At the PET-MAD-S 1.6 (machine-learned potential) level, ScAl3N4 (P3m1, trigonal) shows an average lattice thermal conductivity at 300 K of 88.23 W m⁻¹ K⁻¹, a lattice thermal conductivity perpendicular to the c axis at 300 K of 111.7 W m⁻¹ K⁻¹, a κL along the c axis at 300 K of 41.26 W m⁻¹ K⁻¹ and a Tr(κL)/3 at 300 K with zero isotopic mass variance of 88.30 W m⁻¹ K⁻¹. At the r2SCAN meta-GGA level, B2SbAs (P-4m2, tetragonal) shows an average lattice thermal conductivity at 300 K of 295.1 W m⁻¹ K⁻¹, a lattice thermal conductivity perpendicular to the c axis at 300 K of 339.8 W m⁻¹ K⁻¹, a κL along the c axis at 300 K of 205.9 W m⁻¹ K⁻¹ and a Tr(κL)/3 at 300 K with zero isotopic mass variance of 403.4 W m⁻¹ K⁻¹. At the PET-MAD-S 1.6 (machine-learned potential) level, MgZnO2 (C2/m, monoclinic) (at a pressure of 2.5 GPa) shows an average lattice thermal conductivity at 300 K of 10.07 W m⁻¹ K⁻¹ and a Tr(κL)/3 at 300 K with zero isotopic mass variance of 10.26 W m⁻¹ K⁻¹. At the r2SCAN meta-GGA level, RbK2Nb3O9 (P3m1) shows an average lattice thermal conductivity at 300 K of 6.792 W m⁻¹ K⁻¹, a lattice thermal conductivity perpendicular to the c axis at 300 K of 7.103 W m⁻¹ K⁻¹, a κL along the c axis at 300 K of 6.170 W m⁻¹ K⁻¹ and a Tr(κL)/3 at 300 K with zero isotopic mass variance of 6.820 W m⁻¹ K⁻¹. According to PET-OMat-S (machine-learned potential), GaAlN2 (R3m, rhombohedral) (ε_biax = +1% in the (0001) plane) has an average lattice thermal conductivity at 300 K of 111.5 W m⁻¹ K⁻¹, a lattice thermal conductivity perpendicular to the c axis at 300 K of 122.9 W m⁻¹ K⁻¹, a κL along the c axis at 300 K of 88.75 W m⁻¹ K⁻¹ and a Tr(κL)/3 at 300 K with zero isotopic mass variance of 118.3 W m⁻¹ K⁻¹. At the DFT (PBEsol) level, delafossite YCuO2 (R-3m) shows an average lattice thermal conductivity at 300 K of 17.02 W m⁻¹ K⁻¹, a lattice thermal conductivity perpendicular to the c axis at 300 K of 15.50 W m⁻¹ K⁻¹, a κL along the c axis at 300 K of 20.05 W m⁻¹ K⁻¹ and a Tr(κL)/3 at 300 K with zero isotopic mass variance of 17.27 W m⁻¹ K⁻¹. At the PET-MAD-S 1.6 (machine-learned potential) level, wurtzite zinc telluride (P63mc, hexagonal) shows an average lattice thermal conductivity at 300 K of 24.71 W m⁻¹ K⁻¹, a lattice thermal conductivity perpendicular to the c axis at 300 K of 24.67 W m⁻¹ K⁻¹, a κL along the c axis at 300 K of 24.80 W m⁻¹ K⁻¹ and a Tr(κL)/3 at 300 K with zero isotopic mass variance of 25.80 W m⁻¹ K⁻¹. When ZnTe (F-43m) is measured, the thermal conductivity is 0.18 W/(cm K) (300 K, lattice part). When ZnTe (cubic, F-43m) is measured, the thermal conductivity is 0.18 W/(cm K) (300 K). According to r2SCAN meta-GGA, MgZn3O4 (R-3m, rhombohedral) has an average lattice thermal conductivity at 300 K of 7.073 W m⁻¹ K⁻¹, a lattice thermal conductivity perpendicular to the c axis at 300 K of 7.743 W m⁻¹ K⁻¹, a κL along the c axis at 300 K of 5.734 W m⁻¹ K⁻¹ and a Tr(κL)/3 at 300 K with zero isotopic mass variance of 7.187 W m⁻¹ K⁻¹. At the r2SCAN meta-GGA level, LiYPtSn (F-43m) shows an average lattice thermal conductivity at 300 K of 3.021 W m⁻¹ K⁻¹ and a Tr(κL)/3 at 300 K with zero isotopic mass variance of 3.050 W m⁻¹ K⁻¹. At the r2SCAN meta-GGA level, Na2WO4 (Fd-3m) shows an average lattice thermal conductivity at 300 K of 2.585 W m⁻¹ K⁻¹ and a Tr(κL)/3 at 300 K with zero isotopic mass variance of 2.604 W m⁻¹ K⁻¹. According to PET-OMAD-S (machine-learned potential), c-boron phosphide has an average lattice thermal conductivity at 300 K of 435.9 W m⁻¹ K⁻¹ and a Tr(κL)/3 at 300 K with zero isotopic mass variance of 483.2 W m⁻¹ K⁻¹. Measurements on it find a thermal conductivity of 350 W/(m K) (300 K). According to PET-OMat-S (machine-learned potential), calcium cyanamide (R-3m, rhombohedral) has an average lattice thermal conductivity at 300 K of 12.68 W m⁻¹ K⁻¹, a lattice thermal conductivity perpendicular to the c axis at 300 K of 12.56 W m⁻¹ K⁻¹, a κL along the c axis at 300 K of 12.91 W m⁻¹ K⁻¹ and a Tr(κL)/3 at 300 K with zero isotopic mass variance of 12.86 W m⁻¹ K⁻¹. At the PET-OMat-S (machine-learned potential) level, Al4P3As (P-4m2, tetragonal) (-0.8% axial strain in the [100] direction) shows an average lattice thermal conductivity at 300 K of 43.26 W m⁻¹ K⁻¹, a lattice thermal conductivity perpendicular to the c axis at 300 K of 49.29 W m⁻¹ K⁻¹, a κL along the c axis at 300 K of 31.20 W m⁻¹ K⁻¹ and a Tr(κL)/3 at 300 K with zero isotopic mass variance of 43.26 W m⁻¹ K⁻¹. According to PET-OMAD-S (machine-learned potential), SrAl2Te4 (I422, tetragonal) has an average lattice thermal conductivity at 300 K of 1.396 W m⁻¹ K⁻¹, a lattice thermal conductivity perpendicular to the c axis at 300 K of 0.908 W m⁻¹ K⁻¹, a κL along the c axis at 300 K of 2.370 W m⁻¹ K⁻¹ and a Tr(κL)/3 at 300 K with zero isotopic mass variance of 1.407 W m⁻¹ K⁻¹. According to DFT (PBEsol), selenium trioxide (R-3c, rhombohedral) has an average lattice thermal conductivity at 300 K of 30.15 W m⁻¹ K⁻¹, a lattice thermal conductivity perpendicular to the c axis at 300 K of 24.80 W m⁻¹ K⁻¹, a κL along the c axis at 300 K of 40.85 W m⁻¹ K⁻¹ and a Tr(κL)/3 at 300 K with zero isotopic mass variance of 30.83 W m⁻¹ K⁻¹. At the r2SCAN meta-GGA level, alpha-germanium telluride (remark: doubtful: two programs disagree under PBEsol) shows an average lattice thermal conductivity at 300 K of 3.406 W m⁻¹ K⁻¹, a lattice thermal conductivity perpendicular to the c axis at 300 K of 4.181 W m⁻¹ K⁻¹ and a Tr(κL)/3 at 300 K with zero isotopic mass variance of 3.509 W m⁻¹ K⁻¹. Experiment gives it a thermal conductivity of 3 W/(m K) (1e+21 carriers per cm³, 300 K, lattice part, pristine, p-type) and a thermal conductivity of 4.4 W/(m K). According to PET-MAD-S 1.6+D3(BJ) (machine-learned potential), CaCdSi (F-43m) has an average lattice thermal conductivity at 300 K of 3.673 W m⁻¹ K⁻¹ and a Tr(κL)/3 at 300 K with zero isotopic mass variance of 3.741 W m⁻¹ K⁻¹. According to r2SCAN meta-GGA, CaMgSe2 (P-4m2, tetragonal) has an average lattice thermal conductivity at 300 K of 6.798 W m⁻¹ K⁻¹, a lattice thermal conductivity perpendicular to the c axis at 300 K of 8.074 W m⁻¹ K⁻¹, a κL along the c axis at 300 K of 4.245 W m⁻¹ K⁻¹ and a Tr(κL)/3 at 300 K with zero isotopic mass variance of 7.006 W m⁻¹ K⁻¹. At the PET-OMat-S (machine-learned potential) level, lithium arsenide (P63/mmc, hexagonal) shows an average lattice thermal conductivity at 300 K of 2.910 W m⁻¹ K⁻¹, a lattice thermal conductivity perpendicular to the c axis at 300 K of 2.893 W m⁻¹ K⁻¹, a κL along the c axis at 300 K of 2.944 W m⁻¹ K⁻¹ and a Tr(κL)/3 at 300 K with zero isotopic mass variance of 2.922 W m⁻¹ K⁻¹. According to PET-MAD-S 1.6+D3(BJ) (machine-learned potential), BSF (P3m1, trigonal) has an average lattice thermal conductivity at 300 K of 21.22 W m⁻¹ K⁻¹, a lattice thermal conductivity perpendicular to the c axis at 300 K of 30.77 W m⁻¹ K⁻¹, a κL along the c axis at 300 K of 2.113 W m⁻¹ K⁻¹ and a Tr(κL)/3 at 300 K with zero isotopic mass variance of 21.63 W m⁻¹ K⁻¹. According to r2SCAN meta-GGA, indium vanadate (Cmcm, orthorhombic) has an average lattice thermal conductivity at 300 K of 11.92 W m⁻¹ K⁻¹ and a Tr(κL)/3 at 300 K with zero isotopic mass variance of 11.94 W m⁻¹ K⁻¹. At the PET-OMat-S (machine-learned potential) level, AlB2N2P (I-4m2, tetragonal) (at a pressure of 10 GPa) shows an average lattice thermal conductivity at 300 K of 91.06 W m⁻¹ K⁻¹, a lattice thermal conductivity perpendicular to the c axis at 300 K of 97.32 W m⁻¹ K⁻¹, a κL along the c axis at 300 K of 78.55 W m⁻¹ K⁻¹ and a Tr(κL)/3 at 300 K with zero isotopic mass variance of 93.67 W m⁻¹ K⁻¹. At the PET-MAD-S 1.6 (machine-learned potential) level, CaMg2AsP (P3m1, trigonal) (3:3 superlattice) shows an average lattice thermal conductivity at 300 K of 4.692 W m⁻¹ K⁻¹, a lattice thermal conductivity perpendicular to the c axis at 300 K of 5.622 W m⁻¹ K⁻¹, a κL along the c axis at 300 K of 2.832 W m⁻¹ K⁻¹ and a Tr(κL)/3 at 300 K with zero isotopic mass variance of 4.749 W m⁻¹ K⁻¹. According to DFT (PBEsol), Hg4Se3Te (Pmm2, orthorhombic) (remark: doubtful: two programs disagree under PBEsol) has an average lattice thermal conductivity at 300 K of 0.784 W m⁻¹ K⁻¹ and a Tr(κL)/3 at 300 K with zero isotopic mass variance of 0.785 W m⁻¹ K⁻¹. According to PET-MAD-S 1.6 (machine-learned potential), lithium peroxide (C2/m, monoclinic) (at a pressure of 1.5 GPa) has an average lattice thermal conductivity at 300 K of 11.36 W m⁻¹ K⁻¹ and a Tr(κL)/3 at 300 K with zero isotopic mass variance of 11.46 W m⁻¹ K⁻¹. According to r2SCAN meta-GGA, Mg5ZnO6 (P-6m2, hexagonal) (ε_biax = +2% in the (11-20) plane) has an average lattice thermal conductivity at 300 K of 26.00 W m⁻¹ K⁻¹, a lattice thermal conductivity perpendicular to the c axis at 300 K of 26.14 W m⁻¹ K⁻¹, a κL along the c axis at 300 K of 25.72 W m⁻¹ K⁻¹ and a Tr(κL)/3 at 300 K with zero isotopic mass variance of 27.02 W m⁻¹ K⁻¹. According to PET-OMAD-S (machine-learned potential), B2NP (P-4m2, tetragonal) (at a pressure of 2 GPa) has an average lattice thermal conductivity at 300 K of 97.48 W m⁻¹ K⁻¹, a lattice thermal conductivity perpendicular to the c axis at 300 K of 100.0 W m⁻¹ K⁻¹, a κL along the c axis at 300 K of 92.38 W m⁻¹ K⁻¹ and a Tr(κL)/3 at 300 K with zero isotopic mass variance of 103.8 W m⁻¹ K⁻¹. According to PET-OMat-S (machine-learned potential), CuAu-ordered GaAlAs2 (P-4m2, tetragonal) has an average lattice thermal conductivity at 300 K of 33.89 W m⁻¹ K⁻¹, a lattice thermal conductivity perpendicular to the c axis at 300 K of 34.87 W m⁻¹ K⁻¹, a κL along the c axis at 300 K of 31.92 W m⁻¹ K⁻¹ and a Tr(κL)/3 at 300 K with zero isotopic mass variance of 34.41 W m⁻¹ K⁻¹. Experiment gives Al0.5Ga0.5As (alloy, F-43m) a thermal conductivity of 11 W/(m K) (alloy). At the DFT (PBEsol) level, cadmoselite (cadmium selenide) (+0.75% axial strain in the [11-20] direction) (remark: doubtful) shows an average lattice thermal conductivity at 300 K of 7.571 W m⁻¹ K⁻¹, a lattice thermal conductivity perpendicular to the c axis at 300 K of 7.377 W m⁻¹ K⁻¹, a κL along the c axis at 300 K of 7.959 W m⁻¹ K⁻¹ and a Tr(κL)/3 at 300 K with zero isotopic mass variance of 7.774 W m⁻¹ K⁻¹. Experimentally, unstrained CdSe (hexagonal, P63mc) has a thermal conductivity of 6.9 W/(m K) (single crystal, along c). Experimentally, unstrained CdSe (hexagonal, point group 6mm, P63mc) has a thermal conductivity of 6.2 W/(m K) (single crystal, in the basal plane, 293 K). Experimentally, unstrained CdSe (wurtzite, P63mc) has a thermal conductivity of 6.2 W/(m K) (single crystal). According to PET-MAD-S 1.6+D3(BJ) (machine-learned potential), beryllium oxide (I4/m, tetragonal) (ε_biax = +4.5% in the (001) plane) has an average lattice thermal conductivity at 300 K of 58.38 W m⁻¹ K⁻¹, a lattice thermal conductivity perpendicular to the c axis at 300 K of 45.66 W m⁻¹ K⁻¹, a κL along the c axis at 300 K of 83.84 W m⁻¹ K⁻¹ and a Tr(κL)/3 at 300 K with zero isotopic mass variance of 58.49 W m⁻¹ K⁻¹. In the lab, unstrained BeO (P63mc) shows a thermal conductivity of 250 W/(m K) (substrate) and a thermal conductivity of 270 W/(m K) (substrate ceramic). In the lab, unstrained BeO (bromellite, P63mc) shows a thermal conductivity of 370 W/(m K) (in the basal plane). According to PET-OMAD-S (machine-learned potential), kesterite copper zinc germanium sulfide has an average lattice thermal conductivity at 300 K of 9.589 W m⁻¹ K⁻¹, a lattice thermal conductivity perpendicular to the c axis at 300 K of 9.585 W m⁻¹ K⁻¹, a κL along the c axis at 300 K of 9.596 W m⁻¹ K⁻¹ and a Tr(κL)/3 at 300 K with zero isotopic mass variance of 9.722 W m⁻¹ K⁻¹. According to PET-MAD-S 1.6+D3(BJ) (machine-learned potential), HgZnSe2 (P-4m2, tetragonal) (at a pressure of 1.5 GPa) has an average lattice thermal conductivity at 300 K of 1.361 W m⁻¹ K⁻¹, a lattice thermal conductivity perpendicular to the c axis at 300 K of 1.603 W m⁻¹ K⁻¹, a κL along the c axis at 300 K of 0.879 W m⁻¹ K⁻¹ and a Tr(κL)/3 at 300 K with zero isotopic mass variance of 1.371 W m⁻¹ K⁻¹.